Simulation summary

| Crystal | Symmetry | System | Theory | Result | lab value |
|---|---|---|---|---|---|
| rubidium rhodizonate | C2/m | - | MN12-SX | calculated widest gap near the Fermi level 2.303 eV; calculated gap between filled and empty levels 1.526 eV | - |
| scheelite-type LuVO4 | I41/a | - | HSEsol | calculated widest gap near the Fermi level 4.109 eV; calculated gap between filled and empty levels 4.109 eV | LuVO4 (I41/amd): band gap = 3.79 eV (normal-incidence reflectance maximum) |
| ordered In1.5Ga0.5O3 | R-3 | - | PBEsol | calculated widest gap near the Fermi level 1.343 eV; calculated gap between filled and empty levels 1.343 eV | - |
| Cd3HgSe2Te2 | Cmm2 | P substituting for Se, 1 out of 8 | HSE06 | calculated widest gap near the Fermi level 0.857 eV; calculated gap between filled and empty levels 0.000 eV | - |
| In3AlPAs3 | Pm | neutral native Al interstitial, 32-site supercell | PBEsol+D3(BJ) | calculated widest gap near the Fermi level 0.372 eV; calculated gap between filled and empty levels 0.000 eV | - |
| Sn3PtS7Se | Cm | N substituting for S (site 4 of 5), 1 out of 14 | HSE06 | calculated widest gap near the Fermi level 1.677 eV; calculated gap between filled and empty levels 1.677 eV; net spin moment of the cell 1 μB; largest spin moment on one atom 0.727 μB | - |
| RbKFe2Se4 | C2 | - | HSE06 | calculated widest gap near the Fermi level 2.097 eV; calculated gap between filled and empty levels 2.097 eV; largest spin moment on one atom 3.730 μB | - |
| SrPdBi2O6 | R3 | - | HSE06 | calculated widest gap near the Fermi level 2.218 eV; calculated gap between filled and empty levels 2.218 eV | - |
| InAl4P3Sb2 | R3m | - | GW (G₀W₀@r²SCAN) | calculated widest gap near the Fermi level 1.161 eV; calculated gap between filled and empty levels 1.161 eV | - |
| Be2CdSe3 | Fdd2 | Cl substituting for Se (next to 3 Be and 1 Cd), 1 out of 12 | PBEsol | calculated widest gap near the Fermi level 1.553 eV; calculated gap between filled and empty levels 0.000 eV | - |
| Ga8TeSe3S4 | P1 | - | HSE06+D3(BJ) | calculated widest gap near the Fermi level 2.056 eV; calculated gap between filled and empty levels 2.056 eV | - |
| LaFBrI | R3m | - | LDA | calculated widest gap near the Fermi level 2.784 eV; calculated gap between filled and empty levels 2.784 eV | - |